| formula | space group | case | functional | remark | result | measured |
|---|---|---|---|---|---|---|
| IrPdSi2 | Pmn2_1 | - | LDA | doubtful: it includes the strain energy of another functional's geometry | enthalpy of formation -0.68 eV per atom | - |
| MoNbS2Se2 | P3m1 | - | PET-OMAD-S (machine-learned potential) | doubtful: it includes the strain energy of another functional's geometry | enthalpy of formation -0.91 eV per atom | - |
| TaPdGe | P4/nmm | - | r²SCAN | - | cell volume per atom 16.9 Å3/atom | - |
| TiTaN2 | P4/mmm | biaxially strained by +3% in the (001) plane, cell otherwise fixed | PBEsol | - | theoretical energy gap 0.00 eV | - |
| GeSi4C4Sn | Imm2 | -1.5% biaxial strain in the (001) plane | PET-OMat-S (machine-learned potential) | - | cell volume per atom 13.1 Å3/atom | - |
| NiB3C | P2_1/c | - | PBE | - | magnetization M 0.00 μB/atom | - |
| FePt4Ni3 | P4mm | - | PBEsol | - | cell volume per atom 13.0 Å3/atom | - |
| δ-MoN | P6_3mc | - | PBEsol | - | cell volume per atom 9.8 Å3/atom | volume = 10.01 Å³/atom (diffraction) |
| MnP-type CrP | - | - | PBE | - | DOS near E_F (about ±0.2 eV) 0.803 states/eV per atom | - |
| Li12Ga4SO11 | Amm2 | - | r2SCAN+rVV10 | - | theoretical smallest direct gap 2.289 eV | - |
| Sn3Ge2SiN8 | Pm | +1% biaxial strain in the (001) plane | PET-OMat-S (machine-learned potential) | - | total energy per atom referenced to zero strain 2.034 meV per atom; direction-averaged in-plane stress σ_ip (positive for tension) 2.218 GPa | - |
| Ga4Al2P3As3 | Cm | uniaxially strained by +1% along [010] | PBE | - | cell volume per atom 22.3 Å3/atom | - |